Computed values

BeCN2 (P2_1/c) by DFT-HSE06 => computed least direct gap 3.07 eV
copper selenate (P-1) by r2SCANh => computed least direct gap 3.29 eV, density 4.73 g/cm³, energy above competing phases 29 meV/atom
calcium chromate (I4_1/amd) by DFT-HSE06 => computed least direct gap 3.68 eV
Mg3CdS4 (Pmn21) by DFT-HSE06 => computed least direct gap 3.93 eV, computed band gap with spin-orbit coupling 3.91 eV
LiB6C (Amm2) by DFT-HSE06 => computed least direct gap 2.35 eV
Ca3B2P4 (C2/c) by DFT-HSE06 => computed least direct gap 1.24 eV
Ba3AgIO7 (Cmcm) by DFT-HSE06 => computed least direct gap 2.19 eV, computed band gap with spin-orbit coupling 1.73 eV
Hg2BaF6 (I4/mmm) by r2SCAN+U => computed least direct gap 2.42 eV
Ba3H2Si2O6 (Pmn2_1) by DFT-HSE06 => computed least direct gap 6.58 eV
Cu2BaTe2 (Pnma) by DFT-HSE06 => computed least direct gap 1.24 eV, computed band gap with spin-orbit coupling 1.06 eV
ZnPb2CaTe2O12 (P-3) by DFT-HSE06 => computed least direct gap 2.89 eV, computed band gap with spin-orbit coupling 2.78 eV
TaSbO4F2 (P-3m1) by DFT-HSE06 => computed least direct gap 4.92 eV
sodium niobate (Cc) by DFT-HSE06 => computed least direct gap 5.23 eV; vs measured: NaNbO3 (Pbcm): smallest direct gap 4.45 eV (295 K, spectroscopic ellipsometry)
Sc3BiS6 (R3) by DFT-r2SCAN => computed least direct gap 1.98 eV, computed band gap with spin-orbit coupling 1.50 eV
Ti4K7ON7 (Pmc2_1) by r2SCANh => computed least direct gap 2.84 eV, density 2.67 g/cm³, energy above competing phases 23 meV/atom
Na3B3Te2O12 (Ia-3d) by DFT-r2SCAN => computed least direct gap 3.35 eV
TiPbTl2O4 (Pmn2_1) by DFT-HSE06 => computed least direct gap 3.38 eV, computed band gap with spin-orbit coupling 2.45 eV, density 7.25 g/cm³, energy above competing phases 81 meV/atom
NbAcO4 (P2_1/c) by DFT-HSE06 => computed least direct gap 5.75 eV
monoclinic Cu2GeS3 (Cc) by DFT-HSE06 => computed least direct gap 1.23 eV, computed band gap with spin-orbit coupling 1.22 eV; vs measured: band gap 1.59 eV (exciton photoluminescence)
ZnCd2HgO4 (I-4) by DFT-HSE06 => computed least direct gap 0.63 eV, computed band gap with spin-orbit coupling 0.59 eV
PaAg2CsTe4 (C2/m) by DFT-HSE06 => computed least direct gap 1.55 eV, computed band gap with spin-orbit coupling 1.05 eV
InZn2LiTe4 (I-4) by DFT-HSE06 => computed least direct gap 1.85 eV, density 5.14 g/cm³, energy above competing phases 7 meV/atom
TaAgTeO6 (P312) by DFT-HSE06 => computed least direct gap 3.05 eV, computed band gap with spin-orbit coupling 2.46 eV, density 6.64 g/cm³, energy above competing phases 11 meV/atom
GaInNa2Te4 (I-42m) by DFT-HSE06 => computed least direct gap 1.26 eV, computed band gap with spin-orbit coupling 0.99 eV